{"compound": "FeZn13", "space_group": "C2/m", "method": "LDA (VWN)", "density of states within about 0.4 eV of the Fermi level [states/eV per atom]": 0.301}
{"compound": "Ga3P2As", "space_group": "P3m1", "system": "P = 8 GPa", "method": "DFT-PBEsol", "static dielectric constant": 12.4}
{"compound": "intermetallic Ni3Cd4", "space_group": "C2/m", "method": "DFT-PBE", "lattice constant a [Å]": 11.78, "lattice constant b [Å]": 4.236, "lattice constant c [Å]": 5.437, "density [g/cm³]": 8.344, "mean distance to the nearest neighbour [Å]": 2.547, "β of the conventional cell [°]": 113.3}
{"compound": "Zn2HfGeO6", "space_group": "R3", "system": "P = 4 GPa", "method": "HSE06@PBE", "computed band gap [eV]": 5.15}
{"compound": "Ag2PbPBr", "space_group": "Cmmm", "system": "in the unit cell of K2PbPBr", "method": "PW91", "remark": "doubtful", "density of states within about 0.2 eV of the Fermi level [states/eV per atom]": 0.497}
{"compound": "Ag3SbO3", "space_group": "R3c", "method": "mBJ", "hole mass (harmonic mean over directions) [m_e]": 1.538}
{"compound": "tin magnesium oxide (SnMgO2)", "space_group": "Cm", "method": "PBE+D3(BJ)", "volume [Å³ per atom]": 17.0}
{"compound": "Ti2NbVSi8", "space_group": "C222", "method": "DFT-PBEsol", "volume [Å³ per atom]": 13.6}
{"compound": "zirconium niobium chromium nitride (Zr3Nb2Cr3N8)", "space_group": "Pm", "system": "in the unit cell of Ti3Nb2Cr3N8", "method": "hybrid DFT (HSE06)", "computed band gap [eV]": 0.00}
{"compound": "Ruddlesden-Popper strontium orthostannate", "space_group": "I4/mmm", "method": "rigid-ion Morse (force field)", "volume [Å³ per atom]": 15.0}
{"compound": "ZnSiN2", "space_group": "R3m", "method": "DFT-PBEsol", "elastic Debye temperature [K]": 667.5}
{"compound": "trigonal antimony triiodide", "system": "(0001) plane strained biaxially by +2%", "method": "PBE+D3(BJ)", "strain normal to the (0001) plane [%]": -1.239}
{"compound": "TiTaCSi", "space_group": "R3m", "system": "at 6 GPa", "method": "DFT-PBEsol", "density of states within about 0.2 eV of the Fermi level [states/eV per atom]": 0.560, "mean Fermi velocity [10⁵ m/s]": 4.520}
{"compound": "tetragonal bismuth oxyiodide", "system": "(001) plane strained biaxially by +1.6%", "method": "PBE+D3(BJ)", "strain normal to the (001) plane [%]": -1.831}
{"compound": "PtPd2", "space_group": "Fmmm", "method": "LDA (VWN)", "remark": "doubtful", "density of states within about 0.4 eV of the Fermi level [states/eV per atom]": 1.626}
{"compound": "lead mercury sulfide (PbHg3S4)", "space_group": "R3m", "method": "DFT-PBEsol", "remark": "doubtful: the gap is so narrow that the bands may be inverted", "mean electron effective mass [electron masses]": 0.08}
{"compound": "HfNbGe2Si2", "space_group": "C2", "system": "+0.5% uniaxial strain along [010]", "method": "DFT-PBE", "longest distance from Hf to its first shell of neighbours [Å]": 3.365, "mean transverse strain [%]": -0.055}
{"compound": "CuAu-I-type MnPd", "method": "PET-OMat-S (machine-learned potential)", "remark": "not the ground state", "formation energy [eV per atom]": -0.21}
{"compound": "lead iron tin oxide (PbFe2SnO6)", "space_group": "P4/mmm", "method": "DFT-PBE", "spin polarisation near the Fermi level [%]": 3.96, "largest spin moment on one atom [μB]": 2.667}
{"compound": "ordered Ge0.5Sn0.5O2", "space_group": "P6_3", "method": "DFT-PBEsol", "volume [Å³ per atom]": 20.4}
{"compound": "rock-salt strontium telluride", "space_group": "Fm-3m", "system": "(001) plane strained biaxially by -1.6%", "method": "GW (G₀W₀@PBE)", "computed smallest direct gap [eV]": 3.373, "experiment": "unstrained SrTe (Fm-3m): smallest direct gap 3.6 eV (optical spectroscopy)"}
{"compound": "LiLaP2O7", "space_group": "I-4m2", "system": "in the unit cell of LiLaSb2O7", "method": "DFT (LDA)", "mean distance to the nearest neighbour [Å]": 1.887, "mean distance from the P site to its 6 nearest neighbours [Å]": 1.893}
{"compound": "yttrium scandium indium nitride (Y2Sc3In2N7)", "space_group": "Imm2", "method": "PET-MAD-S 1.6+D3(BJ) (machine-learned potential)", "volume [Å³ per atom]": 12.5}
{"compound": "PbGeTi2O6", "space_group": "I4mm", "method": "PBE+rVV10L", "hole mass (harmonic mean over directions) [m_e]": 0.858}